BaSrScSbO6 [Cm] was studied in r2SCAN (remark: doubtful), where its reciprocal of the direction-averaged inverse hole effective mass equals 1.306 m_e. Ni₂CuGa₄ [No. 139] was studied in r2SCAN, where its ρ equals 8.041 g/cm3, its mean nearest-neighbour distance equals 2.489 Å, its a-axis lattice constant equals 5.769 Å, its c-axis lattice parameter equals 5.706 Å and its Ga-site bond length averaged over the 12 nearest neighbours equals 2.682 Å. La₄AuGa [No. 123] was studied in PBEsol, where its ρ_0 × λ (∥ c) equals 18.22 10⁻¹⁶ Ω m². Within PBEsol, Hf₃ZrAl₂ [No. 164] is found to have a N(E) within ~0.2 eV of E_F of 0.890 states/eV per atom, a Voigt–Reuss–Hill shear modulus of 61.56 GPa, a Young's modulus (Voigt–Reuss–Hill average) of 157.0 GPa, an elastic constant C11 of 202.4 GPa, an elastic constant C12 of 101.4 GPa and an elastic constant C13 of 57.76 GPa. YSc6InN8 [Cmmm] was studied in PBEsol, where its lowest Γ-point phonon frequency excluding acoustic modes (imaginary reported as negative) equals 130.1 1/cm, its average lattice thermal conductivity at 300 K equals 10.29 W/(m K) and its average lattice thermal conductivity of the isotopically pure crystal at 300 K equals 10.29 W/(m K). Within PBEsol, WAgPtNi [I-4m2] is found to have a bulk modulus B of 251 GPa. InGa₃P₄ [No. 156] was studied in PBEsol, where its calculated minimum direct band gap equals 0.825 eV. α-Sr₂CrO₄ [No. 139] was studied in SevenNet-l3i5 (machine-learned potential) (remark: without LO-TO splitting), where its maximum zone-center phonon frequency (no LO-TO splitting) equals 434 1/cm. LaRhNi [Imma] was studied in PBEsol, where its longitudinal acoustic velocity (polycrystalline average) equals 4.365 km s⁻¹, its aggregate shear-wave velocity V_S equals 1.970 km s⁻¹ and its Debye temperature Θ_D from the average sound velocity equals 257.7 K. Within LDA, RbLaSe₂ [No. 166] is found to have an average volume per atom of 32 Å3/atom. In the lab, RbLaSe2 (R-3m) shows a volume of 33.60 Å³/atom (153 K, diffraction). Within LDA, Fe2P-type Pt₂Ge [No. 189] is found to have a ΔH_f of -0.4 eV/atom. Within PBEsol, Pb₆SSe₅ [No. 12] (remark: without LO-TO splitting) is found to have a maximum zone-center phonon frequency (no LO-TO splitting) of 167 1/cm. Ta₆CN₂ [No. 149] was studied in r²SCAN+SOC, where its average volume per atom equals 13 Å3/atom. SrLaAg₂As₂ [No. 164] was studied in vdW-DF3-opt2, where its N(E) within ~0.2 eV of E_F equals 0.390 states/eV per atom. Within r²SCAN+D3(BJ), Sn₂ZrSe₆ [No. 148] is found to have an a-axis lattice constant of 6.631 Å, a c-axis lattice parameter of 18.77 Å, a ρ of 5.592 g/cm3, a mean nearest-neighbour distance of 2.710 Å, a shortest bond length from Se to its first coordination sphere of 2.708 Å and a longest center-to-vertex distance in the Se coordination polyhedron of 2.722 Å. Ag2SiS3 [Cmc21] was studied in MS1, where its average volume per atom equals 21 Å3/atom.